Calculated properties

With r²SCAN, we obtain for La2GeSiO7 [Cm, #8] (remark: doubtful) a hole mass (harmonic mean over directions) of 1.651 m_e.
With PBE, we obtain for K2HI [P4/mmm, #123] (at 1 gigapascals) a volume of 30.3 Å³/atom.
With PBEsol, we obtain for TaWCo6 [P4/mmm, #123] a formation energy of -0.20 eV/atom.
In experiments on SiO2 (amorphous), the electron mass is 0.5 m_e (film, tunnelling effective mass, thermally grown thin oxide, Fowler-Nordheim tunnelling). Calculations on high quartz (silicon dioxide) (biaxial ε∥ = -2%, (11-20) plane) with r2SCAN+D4 yield an electron effective mass of 0.53 m_e.
Calculations on Nb5C2N3 [R-3m, #166] with MACE-MPA-0 (machine-learned potential) yield an elastic constant C44 of 81.62 GPa, a Poisson's ratio (Hill average) of 0.388, a longitudinal speed of sound in a polycrystal of 7.112 km/s, a transverse speed of sound in a polycrystal of 3.044 km/s and an elastic Debye temperature of 458.1 K.
Calculations on a nanosheet of CaH2O2 with MS2 yield a hole mass (harmonic mean over directions) of 1.351 m_e.
Calculations on spinel CdIn2Se4 [Fd-3m] (+2.4% uniaxial strain along [111], other dimensions held) with PBE yield an energy relative to the unstrained cell of 3.849 meV/atom and a uniaxial stress, positive in tension of 1.966 GPa.
Measurements on unstrained Ni3Fe (Pm-3m) find a saturation moment per atom of 1.183 μB (magnetic induction). With PBE, we obtain for Ni3Fe [Pmmn, #59] (biaxial ε∥ = +1%, (001) plane) a magnetic moment of 1.16 μB/atom.
With HSE06@PBE, we obtain for Pb2MoWO8 [I-4] (-1% uniaxial strain along [110]) a computed smallest direct gap of 4.117 eV.
As measured, CsGeI3 (R3m) has a band gap of 1.74 eV (300 K, band-edge photoluminescence peak). Calculations on rhombohedral cesium germanium triiodide with HSE06@PBE yield a computed band gap of 1.04 eV.
With PBEsol, we obtain for sinoite (disilicon dinitride oxide) (biaxial ε∥ = +1.2%, (001) plane) an energy relative to the unstrained cell of 3.483 meV/atom and a mean in-plane stress, positive in tension of 4.156 GPa.
Calculations on ordered InAs0.5Sb0.5 [P-4m2, #115] with PBE+D4 (remark: without LO-TO splitting) yield a highest zone-center phonon of 198 cm-1.
With PET-OMAD-S+D3(BJ) (machine-learned potential), we obtain for beta-tetraphosphorus pentasulfide (ε = +1.5% along [001], all other strain components zero) an energy relative to the unstrained cell of 0.568 meV/atom and a uniaxial stress, positive in tension of 0.527 GPa.
Calculations on Mg2CdHgTe4 [Cm] (+1% biaxial strain in the (010) plane) with HSE06@PBE yield a computed band gap of 1.52 eV.
Calculations on CdMg2ZnS3Se [Cm, #8] (ε_biax = +2.4% in the (001) plane, all other strains zero) with PBEsol yield an electron effective mass of 0.18 m_e.
In the lab, LiCu2P2 (I4/mmm) shows a volume of 14.43 Å³/atom (diffraction). With LDA, we obtain for LiCu2P2 [I4/mmm, #139] a volume of 13.6 Å³/atom.
Calculations on Mg2GeSnO6 [Cc, #9] (biaxial ε∥ = +1%, (100) plane) with r2SCAN+D3(BJ) yield a hole mass (harmonic mean over directions) of 5.075 m_e.
With vdW-DF-cx, we obtain for SrYCoO4 [Cmmm, #65] (Amm2 ordering, 67% unlike pairs) a magnetic moment of 0.01 μB/atom.
Calculations on a sheet of InGaSe2 with HSE06@PBE (remark: doubtful) yield an electron affinity of 4.06 eV.
In the lab, AlYO3 (P63/mmc) shows a volume of 12.34 Å³/atom (diffraction). Calculations on AlYO3 [P3m1] with SevenNet-0 (machine-learned potential) yield a volume of 12.8 Å³/atom.
Calculations on NaInSe2 [R-3m, #166] with PBEsol yield a computed band gap of 1.02 eV.
With EAM (force field), we obtain for Co2Ag2Al3 [Cm, #8] (ε = +2% along [001], all other strain components zero) (remark: doubtful: it relaxed to a cell whose proportions differ from the given one's by over 8%) an energy relative to the unstrained cell of 3.776 meV/atom and a uniaxial stress, positive in tension of 3.844 GPa.
With SevenNet-l3i5+D3(BJ) (machine-learned potential), we obtain for YSc5In2N8 [R3m, #160] (uniaxially strained by +1.5% along [11-20]) a volume of 12.1 Å³/atom.
With PBEsol, we obtain for W2CoNi [P4/mmm, #123] (remark: not the ground state; doubtful) a mean Fermi velocity of 2.738 10⁵ m/s.
Calculations on Li2MgC2O6 [R-3, #148] with PBEsol yield a lowest optical phonon at the zone centre (negative if imaginary) of 119.1 cm⁻¹, a mean electronic relative permittivity of 2.698, a long-wavelength refractive index (mean over directions) of 1.643 and a birefringence (extraordinary less ordinary index) of -0.169.
Calculations on CuCd4As3 [P-6m2, #187] (at 1.5 gigapascals) with PBEsol yield a change in volume of -2.790 %.
Calculations on GeSi5 [P3m1, #156] with rSCAN yield a volume of 20.5 Å³/atom.
With PBE, we obtain for ordered Ge0.25Si0.75O2 [C2, #5] (ε_biax = -2.25% in the (001) plane, all other strains zero) a hole mass (harmonic mean over directions) of 2.507 m_e, an energy relative to the unstrained cell of 3.538 meV/atom and a mean in-plane stress, positive in tension of -1.318 GPa.
Calculations on ordered In0.2Al0.8Sb [R3m, #160] (at the lattice parameters of InGa4Sb5) with PBEsol (remark: doubtful) yield an electron effective mass of 0.30 m_e.
Calculations on InGaAs2 [P3m1] with PW91 yield a formation energy of -0.27 eV/atom.
As measured, V2O5 (Pmmn) has a volume of 12.91 Å³/atom (diffraction). With MACE-MPA-0 (machine-learned potential), we obtain for vanadium(V) oxide [I4/mmm, #139] a volume of 16.0 Å³/atom.
When unstrained CaSe (NaCl structure, Fm-3m) is measured, the band gap is 3.85 eV (2 K, indirect, X-Gamma). With HSE06@PBE, we obtain for calcium selenide [Fm-3m, #225] (at the lattice parameters of CaS) a computed band gap of 2.84 eV.